Calculated properties

At the GGA-PBEsol level, HgBeC4N4S4 (I-4, tetragonal) shows a formation energy of 0.00 eV per atom.
According to r²SCAN, magnesium chromate (MgCrO4) (P21/c, monoclinic) has a volume of 24.0 Å³ per atom. Experiment gives MgCrO4 (Cmcm) a volume of 11.78 Å³/atom (diffraction).
At the r²SCAN level, eta-manganese(II) nitride ((001) biaxial strain, ε = +3%) shows a density of states within about 0.4 eV of the Fermi level of 0.261 states/eV per atom, a highest zone-centre vibration of the computed cell of 667.6 cm⁻¹, a largest spin moment on one atom of 3.644 μB and an energy relative to the unstrained cell of 17.65 meV/atom. Measurements on unstrained Mn3N2 (I4/mmm) find an ordered moment of 3.4 μB (for Mn, 11 K, neutron powder diffraction).
At the GGA-PBEsol level, tetragonal molybdenum monoboride ([110]–[001] shear strain: +2.25%) shows a calculated band gap of 0.00 eV. In experiments on unstrained MoB (α, I41/amd), the band gap is 0 eV (metallic, no gap).
According to HSE, Pb6S5 (C2/m, monoclinic) ((001) biaxial strain, ε = +2%) has a volume of 28.2 Å³ per atom.
According to MS-B86bl, TiZrWN3 (P-6, hexagonal) has a volume of 10.7 Å³ per atom.
At the r2SCANh level, cubic inverse perovskite Sr3GeO shows a calculated band gap of 0.43 eV.
At the DFT-LDA level, InB3N4 (P-43m, cubic) shows a mean electron effective mass of 0.86 electron masses.
According to MS1, La2AsSe (P4/mmm, tetragonal) has a density of states within about 0.2 eV of the Fermi level of 0.381 states/eV per atom and a mean Fermi velocity of 6.842 10⁵ m/s.
According to TPSS, InSn (P4/mmm, tetragonal) has a formation energy of -0.02 eV per atom.
According to r²SCAN, ordered KAl0.5In0.5O2 (P2/m, monoclinic) (lattice fixed to that of K2ScInO4) has a calculated smallest direct gap of 3.078 eV.
At the GGA-PBEsol level, Cs3PS3 (R3m) (+1.5% uniaxial strain along [1-100]) shows an energy relative to the unstrained cell of 0.304 meV/atom and a uniaxial stress, positive in tension of 0.192 GPa.
According to r2SCAN+D3(BJ), orthorhombic silicon disulfide (Ibam, orthorhombic) has a longest distance from S to its first shell of neighbours of 2.128 Å.
At the r²SCAN level, SbAlO2S (P4mm, tetragonal) (remark: without LO-TO splitting) shows a highest zone-center phonon frequency of 600 cm⁻¹.
According to GGA-PBEsol, SrFeCoP2 (I-4m2) has a lowest optical phonon at the zone centre (negative if imaginary) of 123.6 cm⁻¹.
At the HSE level, HHgOF (Pnma, orthorhombic) shows a calculated band gap of 1.93 eV.
At the r²SCAN level, Mo5W (C2/m, monoclinic) (lattice fixed to that of Mn5W) shows a density of states within about 0.2 eV of the Fermi level of 0.565 states/eV per atom.
According to MACE-MPA-0 (machine-learned potential), Li2AgPS4 (I-42m) (remark: without LO-TO splitting) has a highest zone-center phonon frequency of 477 cm⁻¹.
At the GGA-PBEsol level, B20 manganese monosilicide ((001) biaxial strain, ε = +1.5%) shows a lowest optical phonon at the zone centre (negative if imaginary) of 206.9 cm⁻¹.
According to r2SCAN+SOC, AgAu3Br3I (Cm) has a mean electron effective mass of 0.60 electron masses.
According to PET-OMat-S (machine-learned potential), ordered Sn0.6Ge0.4 (Imm2, orthorhombic) (at 2 gigapascals) has a lowest optical phonon at the zone centre (negative if imaginary) of 33.90 cm⁻¹.
According to rSCAN, ordered Sr0.8Ba0.2O (I4/mmm, tetragonal) (remark: doubtful: it includes the strain energy of another functional's geometry) has a formation energy of -2.94 eV per atom.
At the r2SCAN+D3(BJ)-ATM level, ordered KNa0.5Rb0.5AgBi (Pm, monoclinic) shows a volume of 33.8 Å³ per atom.
According to HSE, Na3Ag2F4Br (Cm, monoclinic) (remark: doubtful: the cell and its end members may not have kept one structure) has an energy of mixing from Ag5F4Br and Na5F4Br in the I4/m structure of 4.092 meV/atom.
At the MACE-MPA-0 (machine-learned potential) level, YNi4Sn (Cmmm, orthorhombic) shows a lowest optical phonon at the zone centre (negative if imaginary) of 73.01 cm⁻¹.
At the optB86b-vdW level, hcp cadmium (P63/mmc, hexagonal) (at 3 gigapascals) shows a density of states within about 0.2 eV of the Fermi level of 0.240 states/eV per atom, a mean Fermi velocity of 13.23 10⁵ m/s, a Drude plasma energy (mean over directions) of 8.032 eV, a Drude plasma energy (in the basal plane) of 7.656 eV, a Drude plasma energy (along c) of 8.735 eV and a resistivity times mean free path, ρλ (mean over directions) of 11.99 10⁻¹⁶ Ω m².
At the LDA (VWN) level, K2CdZnP2 (P-6m2) (remark: doubtful: the gap is so narrow that the bands may be crossed or inverted) shows a calculated band gap of 0.03 eV.
According to HISS, cubic scandium fluoride has a calculated band gap of 10.08 eV.
According to GGA-PBEsol, MoIr2Al (P4/mmm, tetragonal) has an elastic Debye temperature of 460.2 K.
According to PBEsol+D3(BJ), LaHTe2 (P21/m, monoclinic) (remark: doubtful) has a hole mass (harmonic mean over directions) of 0.688 m_e.
At the HISS level, CoAuAgIn2 (P3m1, trigonal) (remark: doubtful: the cell isn't fully relaxed) shows a calculated band gap of 0.00 eV.
At the vdW-DF-C09 level, hcp indium (P63/mmc, hexagonal) shows a volume of 26.4 Å³ per atom. In experiments on In (I4/mmm), the volume is 25.49 Å³/atom (diffraction).